First-principles data

Calculations on Sr2LaTa3O11 [Immm] with PET-MAD corrected by r2SCAN, by heating in classical dynamics yield a first structural phase transition temperature (change in average-structure symmetry, MD with a DFT-corrected MLIP) of 112 K.
With GGA-PBE, we obtain for CaAl2Ge2 [P-3m1] a computed bandgap of 0.00 eV.
With r2SCAN+U, we obtain for NiPd2F9 [P321] a mean atomic volume of 12.8 Å3/atom.
In experiments on Cu2ZnGeTe4 (I-42m), the density is 6.067 g/cm³ (stannite, 300 K, X-ray). Calculations on stannite-type Cu2ZnGeTe4 with HSE yield a computed minimum direct band gap of 0.57 eV, a mass density of 5.85 g/cc and an energy relative to competing phases of -6 meV atom⁻¹.
With GGA-PBE, we obtain for PrRh2B2 [Fddd] (NM calculation) a formation energy per atom of -0.65 eV/atom.
Measurements on RbReO4 (I41/a) find a bulk modulus of 19.5 GPa (synchrotron powder XRD in a diamond-anvil cell). With r2SCAN+rVV10, we obtain for scheelite-type RbReO4 a bulk modulus B0 of 27 GPa.
With HSE, we obtain for PaNpF9 [P422] an Eg (HSE06) of 3.86 eV.
With r²SCAN, we obtain for GdMg4Cu2Cd [Immm] a mass density of 5.04 g/cc, a cohesive energy (E_coh) of 2.58 eV/atom and a D(EF) of 0.487 per eV per atom.
Calculations on TcF4 [Cmce] with r2SCAN+rVV10 yield a mass density of 4.66 g/cc, an energy relative to competing phases of 46 meV atom⁻¹ and a cohesive energy (E_coh) of 4.38 eV/atom.
Experiment gives KMnCl3 (tetragonal perovskite) a density of 2.67 g/cm³ (flotation in toluene). With r2SCAN+U, we obtain for cubic perovskite KMnCl3 a mass density of 2.62 g/cc.
Calculations on La2Mn3FeSi4 [P-4m2] with r²SCAN yield a formation energy per atom of -0.59 eV/atom.
With r²SCAN, we obtain for LiLa4AuO8 [Cmmm] a bulk modulus B0 of 124 GPa.